{"compound": "RhAlSi6", "space_group": "R-3", "method": "DFT-HSE06", "calculated energy band gap [eV]": 0.60}
{"compound": "CdI2-type germanium disulfide", "measured": "GeS2 (phase not stated): band gap = 3.4 eV", "method": "DD-r2SCANH with spin-orbit coupling", "calculated energy band gap [eV]": 1.50}
{"compound": "ordered In₀.₂₅Al₀.₇₅As", "space_group": "P-43m, #215", "method": "DFT-HSE06", "calculated energy band gap [eV]": 2.18}
{"compound": "CuLiCl₄", "space_group": "P2₁/c, #14", "method": "r2SCAN+U+rVV10", "calculated energy band gap [eV]": 0.65}
{"compound": "Mg₆GeSb", "space_group": "P4/nmm, #129", "method": "DFT-r2SCAN", "calculated energy band gap [eV]": 0.00}
{"compound": "YAsSe", "space_group": "Cmce, #64", "method": "DFT-HSE06", "calculated energy band gap [eV]": 0.00}
{"compound": "InGa3O6", "space_group": "Cm", "measured": "(In0.25Ga0.75)2O3 (alloy): band gap = 4.55 eV (PLD film)", "method": "DFT-r2SCAN", "calculated energy band gap [eV]": 2.34}
{"compound": "BeMg₃Te₄", "space_group": "P-43m, #215", "method": "G0W0 with spin-orbit coupling", "calculated energy band gap [eV]": 3.78}
{"compound": "MoWHgSe₄", "space_group": "P2₁/m, #11", "method": "DFT-HSE06", "calculated energy band gap [eV]": 0.83}
{"compound": "NF₃ (nitrogen trifluoride)", "space_group": "P2₁3, #198", "method": "HSE06+D3", "calculated energy band gap [eV]": 9.42}
{"compound": "TaLuPbBaO₆", "space_group": "R3, #146", "method": "DFT-r2SCAN", "calculated energy band gap [eV]": 4.12}
{"compound": "Sc₅Y₁₀TlK₁₄S₃₀", "space_group": "C2/m, #12", "method": "DFT-HSE06", "calculated energy band gap [eV]": 3.07}
{"compound": "Zn₂CdI₆", "space_group": "Pc, #7", "method": "DFT-HSE06", "calculated energy band gap [eV]": 3.99}
{"compound": "ZrTiO4", "space_group": "Pc", "measured": "ZrTiO4 (alloy, Pbcn): band gap = 3.65 eV (diffuse reflectance at room temperature)", "method": "DD-r2SCANH with spin-orbit coupling", "calculated energy band gap [eV]": 5.00}
{"compound": "Ta₂AuLi₅Te₈", "space_group": "P-42m, #111", "method": "DFT-HSE06", "calculated energy band gap [eV]": 2.13}
{"compound": "Be₂ZnSe₃", "space_group": "Cc, #9", "method": "r2SCAN+rVV10", "calculated energy band gap [eV]": 3.04}
{"compound": "Na3BiSe3", "space_group": "R3c", "method": "DD-r2SCANH with spin-orbit coupling", "calculated energy band gap [eV]": 2.48}
{"compound": "HfScN₂", "space_group": "P4/mmm, #123", "system": "non-spin-polarized", "method": "DFT-r2SCAN", "calculated energy band gap [eV]": 0.00}
{"compound": "ScOI", "space_group": "I4/m", "method": "r2SCAN+rVV10", "calculated energy band gap [eV]": 2.26}
{"compound": "ErInO3", "space_group": "P63cm", "method": "DFT-HSE06", "remark": "4f levels left out", "calculated energy band gap [eV]": 3.48}
{"compound": "CaTe₂", "space_group": "Pa-3, #205", "method": "DFT-HSE06", "calculated energy band gap [eV]": 2.63}
{"compound": "PtBeS₂", "space_group": "P4₂/mmc, #131", "method": "G0W0 with spin-orbit coupling", "calculated energy band gap [eV]": 1.79}
{"compound": "SrCaIn4Sb2As2", "space_group": "P21/m", "method": "HSE06+D3", "calculated energy band gap [eV]": 0.46}
{"compound": "Sc₄As₃Te", "space_group": "P6₃/mmc, #194", "method": "DFT-r2SCAN", "calculated energy band gap [eV]": 0.00}
{"compound": "Mg6Be24Se25S5", "space_group": "Pm", "method": "DFT-HSE06", "calculated energy band gap [eV]": 2.17}
{"compound": "As₄S₄ (tetraarsenic tetrasulfide)", "space_group": "I-42m, #121", "measured": "As4S4 (realgar, P21/c): band gap = 2.5 eV", "method": "DD-r2SCANH with spin-orbit coupling", "calculated energy band gap [eV]": 2.66}
{"compound": "TlCuS", "space_group": "P4/nmm", "method": "DFT-HSE06", "calculated energy band gap [eV]": 0.79}
{"compound": "K3TeSeSCl", "space_group": "Pm", "method": "DD-RSH-CAM with spin-orbit coupling", "calculated energy band gap [eV]": 2.86}
{"compound": "AlReSi", "space_group": "I4mm, #107", "method": "DFT-r2SCAN", "calculated energy band gap [eV]": 0.43}
{"compound": "LaBiO3", "space_group": "R-3", "method": "DFT-HSE06", "calculated energy band gap [eV]": 4.37}
{"compound": "TiCdAg₂S₄", "space_group": "Pmn2₁, #31", "method": "r2SCAN+rVV10", "calculated energy band gap [eV]": 1.52}
{"compound": "Be₂Si₂C₃", "space_group": "P4₂/nmc, #137", "method": "GW (G0W0 from r2SCAN)", "calculated energy band gap [eV]": 1.93}